First-principles data

Compound  Space group  Case  measured  Method  Result
ScInN2  P4/mmm  -  -  r2SCAN  elastic constant C33 317.3 GPa; elastic constant C44 140.7 GPa; νH 0.236; longitudinal sound speed in the polycrystalline material 7.548 km s⁻¹; polycrystalline shear wave velocity 4.435 km s⁻¹; elastic Debye temperature θD 637.2 K
YScAlN3  P3m1, No. 156  -  -  PBEsol  elastic constant C33 428.9 GPa; elastic constant C44 124.9 GPa; νH 0.248; longitudinal sound speed in the polycrystalline material 8.570 km s⁻¹; polycrystalline shear wave velocity 4.959 km s⁻¹; elastic Debye temperature θD 731.4 K
ordered Mg0.5Cd0.5Se  P3m1, No. 156  -  -  vdW-DF2  elastic constant C33 71.12 GPa; elastic constant C44 13.62 GPa
Pb3SSe2  P-3m1, No. 164  -  -  PBEsol  elastic constant C33 80.30 GPa; elastic constant C44 49.09 GPa; νH 0.265; longitudinal sound speed in the polycrystalline material 3.450 km s⁻¹; polycrystalline shear wave velocity 1.950 km s⁻¹; elastic Debye temperature θD 214.0 K
ordered Sc0.5Ga0.5N  R-3m, No. 166  -  -  PBEsol  elastic constant C33 427.8 GPa; elastic constant C44 83.39 GPa
InGa2P3  I-4m2, No. 119  -  -  PBEsol  elastic constant C33 120.6 GPa; elastic constant C44 55.57 GPa; νH 0.263; Vickers hardness HV from an empirical formula 6.623 GPa; longitudinal sound speed in the polycrystalline material 5.553 km s⁻¹; polycrystalline shear wave velocity 3.151 km s⁻¹
K4HBr3  P4/mmm, No. 123  -  -  PBEsol  elastic constant C33 35.50 GPa; elastic constant C44 5.45 GPa
2H-WTe2  P6_3/mmc, No. 194  -  -  LDA  elastic constant C33 66.63 GPa; elastic constant C44 29.85 GPa; νH 0.181
ordered In0.5Al0.5Sb  P-4m2, No. 115  -  -  r2SCAN+rVV10  elastic constant C33 75.18 GPa; elastic constant C44 34.12 GPa; νH 0.280; Vickers hardness HV from an empirical formula 4.020 GPa; longitudinal sound speed in the polycrystalline material 4.169 km s⁻¹; polycrystalline shear wave velocity 2.303 km s⁻¹
cassiterite (SnO2)  -  -  C33 = 449 GPa (single crystal, ultrasonic pulse superposition), C44 = 103.1 GPa (single crystal, 300 K), Poisson's ratio = 0.291 (polycrystal, 293 K), longitudinal speed of sound = 6.95 km/s (cassiterite, mean value for mineral), transverse speed of sound = 3.84 km/s (rutile), Debye temperature = 563 K (rutile)  PBE  elastic constant C33 383.6 GPa; elastic constant C44 86.71 GPa; νH 0.289; longitudinal sound speed in the polycrystalline material 6.594 km s⁻¹; polycrystalline shear wave velocity 3.592 km s⁻¹; elastic Debye temperature θD 514.2 K
CsYMoWO8  P3m1  -  -  PBE  elastic constant C33 16.21 GPa; elastic constant C44 9.69 GPa; νH 0.240; longitudinal sound speed in the polycrystalline material 3.022 km s⁻¹; polycrystalline shear wave velocity 1.767 km s⁻¹; elastic Debye temperature θD 206.3 K
delafossite CuAlO2  R-3m, No. 166  -  -  PBE  elastic constant C33 515.5 GPa; elastic constant C44 41.39 GPa; νH 0.288; longitudinal sound speed in the polycrystalline material 7.405 km s⁻¹; polycrystalline shear wave velocity 4.043 km s⁻¹; elastic Debye temperature θD 616.9 K
ThSbSe  P4/nmm, No. 129  -  -  PBEsol  elastic constant C33 155.1 GPa; elastic constant C44 38.26 GPa; νH 0.301; longitudinal sound speed in the polycrystalline material 3.902 km s⁻¹; polycrystalline shear wave velocity 2.082 km s⁻¹; elastic Debye temperature θD 234.4 K
Y2AlN3  P-3m1  at 10 GPa  -  PBEsol  elastic constant C33 426.6 GPa; elastic constant C44 136.9 GPa
ZnTlGaO4  R3m, No. 160  on the lattice of ZnTlAlO4  -  PBE  elastic constant C33 250.5 GPa; elastic constant C44 45.39 GPa; νH 0.378; longitudinal sound speed in the polycrystalline material 5.442 km s⁻¹; polycrystalline shear wave velocity 2.412 km s⁻¹; elastic Debye temperature θD 352.0 K
In2GaAl3N6  P3m1, No. 156  -  -  LDA  elastic constant C33 533.6 GPa; elastic constant C44 137.4 GPa; νH 0.236; longitudinal sound speed in the polycrystalline material 8.157 km s⁻¹; polycrystalline shear wave velocity 4.795 km s⁻¹; elastic Debye temperature θD 742.5 K
AgLuS2  R-3m  -  -  vdW-DF  elastic constant C33 72.18 GPa; elastic constant C44 3.12 GPa; νH 0.396
CdCu5  P6/mmm, No. 191  -  -  PBEsol  elastic constant C33 224.7 GPa; elastic constant C44 44.42 GPa; νH 0.335; longitudinal sound speed in the polycrystalline material 4.645 km s⁻¹; polycrystalline shear wave velocity 2.317 km s⁻¹; elastic Debye temperature θD 324.4 K
SnSi2Ge3  P3m1, No. 156  -  -  PBE  elastic constant C33 133.7 GPa; elastic constant C44 39.52 GPa; νH 0.212; Vickers hardness HV from an empirical formula 6.504 GPa; longitudinal sound speed in the polycrystalline material 5.167 km s⁻¹; polycrystalline shear wave velocity 3.124 km s⁻¹
PbSiC2  P6_3mc, No. 186  -  -  PBE  elastic constant C33 322.4 GPa; elastic constant C44 76.98 GPa
HfSnS4  P-3m1, No. 164  -  -  optB88-vdW  elastic constant C33 36.95 GPa; elastic constant C44 10.27 GPa
In2NAs  P-4m2, No. 115  -  -  r2SCAN  elastic constant C33 108.2 GPa; elastic constant C44 40.38 GPa; νH 0.333; Vickers hardness HV from an empirical formula 4.882 GPa; longitudinal sound speed in the polycrystalline material 4.564 km s⁻¹; polycrystalline shear wave velocity 2.285 km s⁻¹
wurtzite BP  -  -  BP (F-43m): Poisson's ratio = 0.19, Knoop hardness = 32 GPa  LDA  elastic constant C33 482.2 GPa; elastic constant C44 137.8 GPa; νH 0.138; Vickers hardness HV from an empirical formula 25.54 GPa; longitudinal sound speed in the polycrystalline material 11.47 km s⁻¹; polycrystalline shear wave velocity 7.435 km s⁻¹
ordered GeZr0.5Hf0.5O3  P4/mmm, No. 123  -  -  PBE  elastic constant C33 326.1 GPa; elastic constant C44 48.60 GPa; νH 0.311; longitudinal sound speed in the polycrystalline material 6.512 km s⁻¹; polycrystalline shear wave velocity 3.412 km s⁻¹; elastic Debye temperature θD 472.3 K
Al4P2AsSb  R3m  -  -  PBEsol  elastic constant C33 142.5 GPa; elastic constant C44 33.30 GPa; νH 0.272; Vickers hardness HV from an empirical formula 5.835 GPa; longitudinal sound speed in the polycrystalline material 6.116 km s⁻¹; polycrystalline shear wave velocity 3.421 km s⁻¹
SnSi2  I-4m2, No. 119  -  -  PBE  elastic constant C33 107.1 GPa; elastic constant C44 52.00 GPa; νH 0.228; Vickers hardness HV from an empirical formula 6.487 GPa; longitudinal sound speed in the polycrystalline material 5.628 km s⁻¹; polycrystalline shear wave velocity 3.342 km s⁻¹
ordered InGa0.5Al0.5O3  P-6m2, No. 187  -  -  PBE  elastic constant C33 274.4 GPa; elastic constant C44 97.09 GPa; νH 0.303; longitudinal sound speed in the polycrystalline material 6.833 km s⁻¹; polycrystalline shear wave velocity 3.634 km s⁻¹; elastic Debye temperature θD 533.6 K
LiBiO3  R-3c, No. 167  -  -  PBE  elastic constant C33 155.7 GPa; elastic constant C44 75.37 GPa
rutile GeO2  P42/mnm  at 5 GPa  GeO2 (P42/mnm) at ambient pressure: C33 = 599.4 GPa (single crystal, ultrasonics); GeO2 (rutile structure, P42/mnm) at ambient pressure: C44 = 161.5 GPa (298 K)  PBE  elastic constant C33 530.3 GPa; elastic constant C44 139.4 GPa
ordered Cd0.5Zn0.5Se  P-4m2, No. 115  -  -  r2SCAN+D3(BJ)-ATM  elastic constant C33 79.72 GPa; elastic constant C44 28.67 GPa
Ga3P2As  P3m1, No. 156  -  -  PBEsol  elastic constant C33 164.5 GPa; elastic constant C44 44.03 GPa; νH 0.241; Vickers hardness HV from an empirical formula 7.519 GPa; longitudinal sound speed in the polycrystalline material 5.646 km s⁻¹; polycrystalline shear wave velocity 3.297 km s⁻¹
Rb2KNbO8  I-42m, No. 121  -  -  PBEsol  elastic constant C33 41.84 GPa; elastic constant C44 10.82 GPa; νH 0.318; longitudinal sound speed in the polycrystalline material 3.667 km s⁻¹; polycrystalline shear wave velocity 1.893 km s⁻¹; elastic Debye temperature θD 250.8 K